{"formula": "LiAlI4", "sg": "I-4", "case": "-1.5% biaxial strain in the (100) plane, other dimensions held", "xc": "PET-MAD-S 1.6 (machine-learned potential)", "frequency of the lowest Γ-point optical mode (negative values denote imaginary frequencies) [cm⁻¹]": 35.96}
{"formula": "RbCd4P2As", "sg": "R-3m", "case": "+1.5% biaxial strain in the (0001) plane", "xc": "GGA-PBEsol", "remark": "without LO-TO splitting", "ω_max(Γ) [cm⁻¹]": 273}
{"formula": "TiAgZnCd", "sg": "P4mm", "xc": "r²SCAN", "electronic DOS in a window of about ±0.2 eV centered on the Fermi energy [states/eV per atom]": 0.655, "Fermi velocity averaged over the Fermi surface [10⁵ m/s]": 4.317, "Drude plasma energy ħω_p averaged over directions [eV]": 4.781, "in-plane Drude plasma frequency [eV]": 5.115, "bare c-axis plasma frequency ωp,c [eV]": 4.029, "direction-averaged resistivity scaling figure of merit (ρ0λ) [10⁻¹⁶ Ω m²]": 11.04}
{"formula": "Rb₂PN₅", "sg": "Fmmm", "xc": "r²SCAN", "average volume per atom [Å³ per atom]": 20}
{"formula": "lithium zinc arsenide", "sg": "P6₃mc", "xc": "GGA-PBEsol", "K0 [GPa]": 63}
{"formula": "VRh₂Ga", "sg": "P4/mmm", "xc": "r²SCAN", "basal-plane ρλ [10⁻¹⁶ Ω m²]": 8.495, "ρλ along the c-axis [10⁻¹⁶ Ω m²]": 8.000}
{"formula": "C₄S₆", "sg": "P2₁/c", "xc": "SevenNet-0+D3(BJ) (machine-learned potential)", "frequency of the lowest Γ-point optical mode (negative values denote imaginary frequencies) [cm⁻¹]": 53.69}
{"formula": "Ba₃Sc₂O₇", "sg": "I4/mmm", "xc": "DFT-LDA", "electronic DOS in a window of about ±0.4 eV centered on the Fermi energy [states/eV per atom]": 0.909}
{"formula": "NbNi₂Al", "sg": "P6₃/mmc", "xc": "GGA-PBEsol", "electronic DOS in a window of about ±0.2 eV centered on the Fermi energy [states/eV per atom]": 0.598, "G_Hill [GPa]": 91.43, "modulus of elasticity (Hill average) [GPa]": 237.6, "elastic constant C11 [GPa]": 327.0, "elastic constant C12 [GPa]": 134.5, "elastic constant C13 [GPa]": 119.2}
{"formula": "Ag₃SO₄F", "sg": "P-43m", "xc": "DFT-LDA", "calculated min. direct gap [eV]": 1.544}
{"formula": "CdClI", "sg": "P3m1", "xc": "HSE", "calculated min. direct gap [eV]": 3.051}
{"formula": "Ta₆GeSi₂", "sg": "P-62m", "xc": "PET-OMat-S (machine-learned potential)", "G_Hill [GPa]": 84.28, "modulus of elasticity (Hill average) [GPa]": 221.5, "elastic constant C11 [GPa]": 313.7, "elastic constant C12 [GPa]": 140.9, "elastic constant C13 [GPa]": 158.7, "elastic constant C33 [GPa]": 249.2}
{"formula": "ZrSi₂C₃", "sg": "Imm2", "case": "+1.5% uniaxial strain along [010]", "xc": "sX-LDA", "calculated min. direct gap [eV]": 0.703}
{"formula": "rubidium hydrogen selenide", "sg": "P2₁/m", "xc": "r²SCAN", "calculated band gap [eV]": 3.2}
{"formula": "NbRu₃", "sg": "Pmm2", "xc": "GGA-PBEsol", "E_form [eV/atom]": -0.1}
{"formula": "FrRuF₆", "sg": "R-3", "xc": "DFT-LDA", "net spin moment [Bohr magnetons per atom]": 0.4}
{"formula": "MgZn₄O₅", "sg": "I4/mmm", "case": "+1.5% biaxial strain in the (100) plane", "xc": "HSE", "calculated band gap [eV]": 2.9, "experimental value": "Mg0.2Zn0.8O (wurtzite, P63mc): band gap 3.58 eV (film, 300 K, UV-Vis transmittance and reflectance)"}
{"formula": "PtRhAl₂", "sg": "I4/mmm", "xc": "GGA-PBEsol", "average volume per atom [Å³ per atom]": 14}
{"formula": "B7P2Bi3Sb2", "sg": "R3m", "xc": "SevenNet-l3i5 (machine-learned potential)", "frequency of the lowest Γ-point optical mode (negative values denote imaginary frequencies) [cm⁻¹]": 37.54}
{"formula": "Cs₂K₂BeSb₂", "sg": "R-3m", "case": "on the lattice of Cs2K2BeAs2", "xc": "optB88-vdW", "calculated band gap [eV]": 1.1}
{"formula": "LuSi2TaO8", "sg": "I-4", "xc": "r²SCAN", "density [g cm⁻³]": 7.661, "mean distance to the closest neighbouring atom [Å]": 1.729, "lattice constant a [Å]": 4.712, "cell parameter along the c axis [Å]": 10.54, "⟨dNN⟩ (Lu site, 8-fold coordination) [Å]": 2.275}
{"formula": "SnSiS2Se2", "sg": "C2", "xc": "DFT-LDA", "remark": "without LO-TO splitting", "ω_max(Γ) [cm⁻¹]": 524}
{"formula": "MgHfZnGa", "sg": "Pmmm", "xc": "MACE-MPA-0 (machine-learned potential)", "average volume per atom [Å³ per atom]": 18}
{"formula": "BeCdSi2Bi4", "sg": "I-4", "xc": "PET-OMat-S (machine-learned potential)", "remark": "without LO-TO splitting", "ω_max(Γ) [cm⁻¹]": 395}
{"formula": "SrIr₃B₂", "sg": "P6/mmm", "xc": "GGA-PBEsol", "remark": "without LO-TO splitting", "ω_max(Γ) [cm⁻¹]": 648}
{"formula": "Cu₂CdSnSe₃Te", "sg": "Cm", "case": "-1% biaxial strain in the (010) plane", "xc": "r²SCAN", "longest center-to-vertex distance in the Sn coordination polyhedron [Å]": 2.754, "relative change in the (010) interplanar spacing [%]": 0.896}
{"formula": "Hg₂GeTe₄", "sg": "I-4", "xc": "HSEsol", "average volume per atom [Å³ per atom]": 32}
{"formula": "Cd₂ZrO₄", "sg": "Imma", "xc": "r²SCAN", "average volume per atom [Å³ per atom]": 14}
{"formula": "Sr₃CaSe₈", "sg": "P2", "xc": "HSE", "average volume per atom [Å³ per atom]": 29}
{"formula": "Ga₂Al₂As₃Bi", "sg": "R3m", "xc": "DFT-LDA", "calculated band gap [eV]": 0.0}
{"formula": "Ag₂CuSbO₄", "sg": "P1", "xc": "GGA-PBEsol", "remark": "doubtful", "E_form [eV/atom]": -0.6}
{"formula": "Sn₂In₂Te₅", "sg": "P-3m1", "xc": "rVV10", "elastic constant C33 [GPa]": 42.79, "elastic constant C44 [GPa]": 3.92, "Poisson's ratio (Voigt–Reuss–Hill average)": 0.401}